Calculated properties

When LiPOS in P3m1 is calculated with PET-OMat-S (machine-learned potential) (remark: without LO-TO splitting), the ω$_{max}$(Γ) is 531 1/cm.
When InGaPAs in R3m (ε$_{biax}$ = +1.5% in the (0001) plane, all other strains zero) is calculated with PET-MAD-S 1.6 (machine-learned potential) (remark: without LO-TO splitting), the ω$_{max}$(Γ) is 312 1/cm.
We ran DFT-PBE on Cd$_{4}$S$_{3}$Se in P3m1 (biaxially strained by -1.5% in the (0001) plane) (remark: without LO-TO splitting) and found that its ω$_{max}$(Γ) is 284 1/cm.
In the lab, LuH2 (Fm-3m) shows a highest zone-centre phonon of 1200 cm⁻¹ (powder, Raman spectroscopy). When fluorite-type LuH2 in Fm-3m is calculated with SevenNet-l3i5 (machine-learned potential) (remark: without LO-TO splitting), the ω$_{max}$(Γ) is 1252 1/cm.
We ran PET-OMAD-S (machine-learned potential) on Hf$_{3}$Zr$_{2}$N$_{5}$ in R$\bar{3}$m (remark: without LO-TO splitting) and found that its ω$_{max}$(Γ) is 566 1/cm.
We ran DFT-PBEsol on rock-salt strontium telluride in Fm$\bar{3}$m (ε$_{biax}$ = +3% in the (001) plane, all other strains zero) (remark: without LO-TO splitting) and found that its ω$_{max}$(Γ) is 123 1/cm.
We ran SevenNet-l3i5 (machine-learned potential) on InAlSb$_{2}$ in Pmn2$_{1}$ (biaxially strained by -0.75% in the (100) plane) (remark: without LO-TO splitting) and found that its ω$_{max}$(Γ) is 269 1/cm.
When bismuth antimonide in R3m is calculated with DFT-PBE (remark: without LO-TO splitting), the ω$_{max}$(Γ) is 123 1/cm.
When In$_{2}$GaSb$_{3}$ in P3m1 is calculated with PET-OMAD-S (machine-learned potential) (remark: without LO-TO splitting), the ω$_{max}$(Γ) is 201 1/cm.
When AsGa$_{3}$N$_{4}$ in P3m1 (cell parameters taken from InGa$_{3}$N$_{4}$) is calculated with GFN1-xTB (tight binding) (remark: without LO-TO splitting), the ω$_{max}$(Γ) is 549 1/cm.
When a nanosheet of carbon is calculated with DFT-PBEsol (remark: without LO-TO splitting), the ω$_{max}$(Γ) is 1582 1/cm.
As measured, GaAs (P63mc) has a highest zone-centre phonon of 267 cm⁻¹ (nanostructure, Raman scattering at room temperature). We ran DFT-PBEsol on WZ gallium arsenide (remark: without LO-TO splitting) and found that its ω$_{max}$(Γ) is 268 1/cm.
We ran PET-OMat-S (machine-learned potential) on Pb$_{2}$Si$_{4}$CGe$_{5}$ in P3m1 (remark: without LO-TO splitting) and found that its ω$_{max}$(Γ) is 520 1/cm.
We ran DFT-PBE on Pt2Si in I4/mmm (+2.4% biaxial strain in the (110) plane) (remark: without LO-TO splitting) and found that its ω$_{max}$(Γ) is 291 1/cm.
When Zr$_{2}$Si$_{2}$SO$_{7}$ in Cm is calculated with SevenNet-l3i5 (machine-learned potential) (remark: without LO-TO splitting), the ω$_{max}$(Γ) is 964 1/cm.
When Ga$_{3}$InN$_{4}$ in Cm is calculated with DFT-PBE (remark: without LO-TO splitting), the ω$_{max}$(Γ) is 642 1/cm.